DFT results

triclinic Na₄BaGe₂Si₁₀B₂O₃₀ (space group No. 2) / HSE06 / calculated least direct gap: 6.25 eV
monoclinic Cu₂HgSnTe₃S (space group No. 8) / HSE06 / calculated least direct gap: 0.42 eV / calculated band gap with spin-orbit coupling: 0.22 eV
tetragonal ordered CdTe₀.₈Se₀.₂ (space group No. 82) / HSE06 / calculated least direct gap: 1.52 eV / calculated band gap with spin-orbit coupling: 1.25 eV [experiment: CdTe0.8Se0.2 (alloy, F-43m): band gap = 1.43 eV (photoluminescence)]
orthorhombic Ba₂CeMnO₅ (space group No. 36) / r²SCAN+U / calculated least direct gap: 1.18 eV
cubic Hf₃N₄ (space group No. 220) / HSE06 / calculated least direct gap: 1.95 eV [experiment: band gap = 1.8 eV (cubic (c-Hf3N4))]
(H3O)2HfF6 (space group P-1), no spin / r²SCAN+rVV10 / calculated least direct gap: 8.07 eV
orthorhombic Y₂Mo₃O₁₂ (space group No. 60) / r²SCAN+U / calculated least direct gap: 4.49 eV
Li2TiSiO5 (space group P4/nmm) / HSE06 / calculated least direct gap: 5.59 eV
orthorhombic LaScSe₃ (space group No. 62) / HSEsol / calculated least direct gap: 0.50 eV / calculated band gap with spin-orbit coupling: 0.44 eV / density: 5.90 g/cm³ / energy above competing phases: 16 meV/atom
Na5YO4 (space group Pbca) / HSE06 / calculated least direct gap: 3.89 eV
trigonal Sr₂Bi₂Se₅ (space group No. 164) / HSE06 / calculated least direct gap: 1.24 eV
cubic perovskite LaGaO₃ / HSE06 / calculated least direct gap: 4.99 eV [experiment: LaGaO3 (Pnma): band gap = 4.4 eV]
mullite-type Bi₂Ga₄O₉ / HSE06 / calculated least direct gap: 4.39 eV / density: 7.10 g/cm³ / energy above competing phases: -22 meV/atom [experiment: band gap = 2.75 eV (powder)]
spinel Ni₂GeO₄ / HSE06 / calculated least direct gap: 3.94 eV / density: 6.06 g/cm³ / energy above competing phases: -50 meV/atom
monoclinic LaTaO₄ / HSE06 / calculated least direct gap: 5.17 eV
monoclinic CaGa₂Si₂O₈ (space group No. 15) / HSE06 / calculated least direct gap: 5.84 eV